DFT results

DFT-r2SCAN run on CuCo₅ (P6̄m2) finished: V/N = 10.8 Å³/atom
mTASK run on TiW₂S₂Se₄ (P3m1), -3.6% [112̄0] uniaxial strain, lateral dimensions fixed finished: mean density of states in a window of roughly ±0.2 eV centred on EF = 0.159 states/eV per atom
DFT-PBEsol run on SnCo₄Sc₅ (P4/mmm) finished: softest optical mode frequency at q = 0 (negative if unstable) = 51.70 1/cm
DFT-r2SCAN run on zircon-type VScO₄, uniaxially strained by -2.4% along [001] finished: V/N = 11.7 Å³/atom [lab value: unstrained VScO4 (I41/amd): volume = 11.72 Å³/atom (diffraction)]